Computed values

Cd2Pb2AsP2Sb (space group C2) / PET-MAD-S 1.6 (machine-learned potential) (remark: without LO-TO splitting) / highest optical phonon frequency at Γ: 274 cm^-1
Mg3ZnSeTe3 (space group Cm), -0.75% biaxial strain in the (100) plane / PBEsol (remark: without LO-TO splitting) / highest optical phonon frequency at Γ: 291 cm^-1
NaTlInNbTe4 (space group I222) / r2SCAN (remark: without LO-TO splitting) / highest optical phonon frequency at Γ: 263 cm^-1
ZnGdPtGe2 (zinc gadolinium platinum germanide) (space group I-4m2), in the MgGdPtGe2 lattice / PBEsol (remark: without LO-TO splitting) / highest optical phonon frequency at Γ: 242 cm^-1
SrPt2B2N (space group I4/mmm), pressure: 5 GPa / HSE06 (remark: without LO-TO splitting) / highest optical phonon frequency at Γ: 1309 cm^-1
corundum-type Ga2O3, under uniaxial strain of +3% in the [1-100] direction / r2SCAN (remark: without LO-TO splitting) / highest optical phonon frequency at Γ: 696 cm^-1; vs expt.: Ga2O3 (corundum, R-3c): highest zone-centre phonon 686.7 cm⁻¹ (film, Raman scattering)
Zr2Co intermetallic (space group I4/mcm) / HISS (remark: without LO-TO splitting) / highest optical phonon frequency at Γ: 215 cm^-1
Ba3Bi4O9 (space group R32) / MACE-MPA-0 (machine-learned potential) (remark: without LO-TO splitting) / highest optical phonon frequency at Γ: 617 cm^-1
NbIr intermetallic (space group P4/mmm) / HSE06 (remark: without LO-TO splitting) / highest optical phonon frequency at Γ: 210 cm^-1
BaGa3In intermetallic (space group I4mm), in the BaGa3Al lattice / PET-OMAD-S (machine-learned potential) (remark: without LO-TO splitting) / highest optical phonon frequency at Γ: 201 cm^-1
TlAlPAs (space group Cc) / r2SCAN (remark: without LO-TO splitting) / highest optical phonon frequency at Γ: 433 cm^-1
LiSr2AgO4 (lithium strontium silver oxide) (space group P4/mmm) / SevenNet-0 (machine-learned potential) (remark: without LO-TO splitting) / highest optical phonon frequency at Γ: 523 cm^-1